r²SCAN, from the Fermi surface gives NbNi (R-3m, no. 166) a mean plasma energy ħω_p of 2.05 eV.
DFT-HSE06 gives Ba4Sr5Mn8TiO27 (R3m, no. 160) a calculated minimum direct band gap of 3.66 eV.
an estimate of Ce³⁺'s light (r²SCAN+U ΔSCF and a learned potential's force constants) predicts that Ba2Sr2Ca2H7Cl4F (Pmm2) has an estimated Stokes shift for trivalent cerium of 0.45 eV and an estimated PL linewidth of each Ce(III) doublet component at room temperature of 362 meV.
DFT-r2SCAN gives Ba2Cu2ThS5 (C2/m) an E_f of -1.82 eV per atom.
DFT-r2SCAN gives Ti3CO2 (Fddd) a compression modulus of 230 GPa.
r²SCAN+rVV10 gives ZrSiSe (I4/mmm, no. 139) a calculated band gap of 0.00 eV.
DFT-r2SCAN predicts that the (01-12) face of Pd3IrTe4 (P-3m1, no. 164) has a work function of 4.71 eV.
DFT-r2SCAN predicts that Tl3Ni6S8 (Amm2, no. 38) has an E_f of -0.46 eV per atom.